Calculated properties

| crystal | symmetry | system | theory | remark | result | lab value |
|---|---|---|---|---|---|---|
| SnSi$_2$Ge$_3$(010) slab | Imm2, #44 | 12.0-Å-thick slab passivated with hydrogen | DFT (PBEsol) | doubtful: it includes the strain energy of another functional's geometry | surface energy referenced to the bulk and molecular H$_2$ 0.259 J m-2 | - |
| TiNbAl6 | C2/m | neutral Al vacancy (next to 8 Al, 3 Nb and 1 Ti), 24-atom cell | DFT-LDA | - | D(E) averaged from about 0.4 eV below to about 0.4 eV above E$_F$ 0.517 states/eV per atom | - |
| HfZrSe$_4$ | P2$_1$/m, #11 | nanosheet, 1 monolayer | DFT (PBE) | - | ionization potential (IP) 5.59 eV | - |
| BaSrZrTiO$_6$ | F$\bar{4}$3m, #216 | - | r2SCAN meta-GGA | - | transverse wave speed c$_T$ in a polycrystalline solid 4.287 km/s; elastic-constant Debye temperature T$_D$ 596.6 K | - |
| Ba$_2$TiSnO$_6$ | Fm$\bar{3}$m, #225 | - | DFT (PBE) | - | volume 13.8 Å³ per atom | - |
| YSc$_3$In$_2$N$_6$ | C2/m, #12 | - | DFT (PBEsol) | - | volume 12.2 Å³ per atom | - |
| Cd$_8$S$_4$Se$_3$Te | Pm, #6 | S$_\text{Se}^{0}$ (site 3 of 3), 32 atoms per supercell, pure elements as reference | PET-OMat-S (machine-learned potential) | - | formation energy -0.01 eV | - |
| fcc Ti(001) slab | - | d$_{slab}$ = 16.2 Å | DFT (PBE) | - | vacuum work function 4.08 eV | Ti (P63/mmc): work function 4.33 eV (approximate) |
| HfSnO$_4$ | I4$_1$/amd, #141 | vanadium incorporated on the hafnium sublattice, on 1 of 4 sublattice sites | PBEsol0 | - | computed HOMO-LUMO energy gap ΔE$_{HL}$ 3.530 eV; total magnetic moment per cell 1 μ_B; max. atomic spin moment m$_s$ 0.835 μ_B | - |
| alpha-CsCl | Pm-3m | (110) surface, 14.4 Å film | HSE06@PBE | - | computed smallest direct gap 5.661 eV | bulk CsCl (Pm-3m): band gap 8.3 eV |
| TaNb$_2$N$_3$ | P$\bar{6}$m2, #187 | N$_\text{i}^{0}$, 24 atoms per supercell, pure elements as reference | PET-MAD-S 1.6 (machine-learned potential) | - | formation energy 4.58 eV | - |
| TiMoS3Te | P3m1 | neutral S vacancy (site 2 of 3), 24-atom cell, from the pure elements | PBE+D3(BJ) | - | formation energy 1.75 eV | - |
| CuSeS(100) slab | Pca2$_1$, #29 | d$_{slab}$ = 6.0 Å | PET-OMAD-S (machine-learned potential) | - | surface energy γ 0.21 J m-2 | - |
| Ag$_3$ClBr$_2$ | P$\bar{3}$m1, #164 | Mg$_\text{Ag}$ (next to 3 Br and 3 Cl), on 1 of 12 sublattice sites | DFT (PBE) | - | lattice parameter a 4.115 Å; unit cell dimension c 9.931 Å; average distance from the dopant site to its 6 nearest neighbors 2.672 Å; per-atom volume change ΔV/V$_0$ 1.303 % | - |
| Si$_2$GeO$_6$ | C2, #5 | - | DFT-LDA | doubtful | reciprocal of the direction-averaged inverse hole effective mass 3.289 m_e | - |
| W$_3$MoGeSi$_7$ | I4mm, #107 | - | r2SCAN meta-GGA | - | D(E) averaged from about 0.4 eV below to about 0.4 eV above E$_F$ 0.118 states/eV per atom | - |
| In5GaBAlP8 | Pm | - | r2SCAN meta-GGA | doubtful: it includes the strain energy of another functional's geometry | enthalpy of formation -0.31 eV per atom | - |
| Mn$_2$NiAu(110) slab | P4/mmm, #123 | d$_{slab}$ = 6.3 Å | DFT-LDA | - | total magnetic moment per atom 2.07 μB per atom | - |
| Sb$_4$AsTe$_4$Br | - | V$_\text{Sb}^{0}$ (site 4 of 4) in a sheet, 20-atom supercell | DFT (PBEsol) | - | thickness between the outermost atoms 7.516 Å; average displacement of first-nearest-neighbor atoms away from the defect site -0.347 Å; largest displacement magnitude among host-lattice atoms 2.097 Å | - |
| Na2TeO3 | Pma2 | (100) surface, 10.6 Å film | r2SCAN meta-GGA | - | surface energy γ 0.41 J m-2 | - |
| W$_3$MoS$_4$Te$_4$ | P3m1, #156 | S$_\text{W}^{0}$ (site 2 of 3), 36 atoms per supercell, pure elements as reference | DFT-LDA | doubtful: it includes the strain energy of another functional's geometry | formation energy 3.32 eV | - |
| MgGa$_2$O$_4$ | R3m, #160 | - | HSE06@PBE | - | computed energy gap 4.25 eV | - |
| Ta$_2$Nb$_2$As$_4$SbP$_3$ | Cm, #8 | - | DFT (PBEsol) | - | enthalpy of formation -0.57 eV per atom | - |
| RuPt | R-3m | Ag substituting for Ru, under +1% of biaxial strain in the (0001) plane ({111} on the underlying cubic axes), 1 in 16 | vdW-DF-cx | doubtful: it includes the strain energy of another functional's geometry | energy of substitution 0.40 eV | - |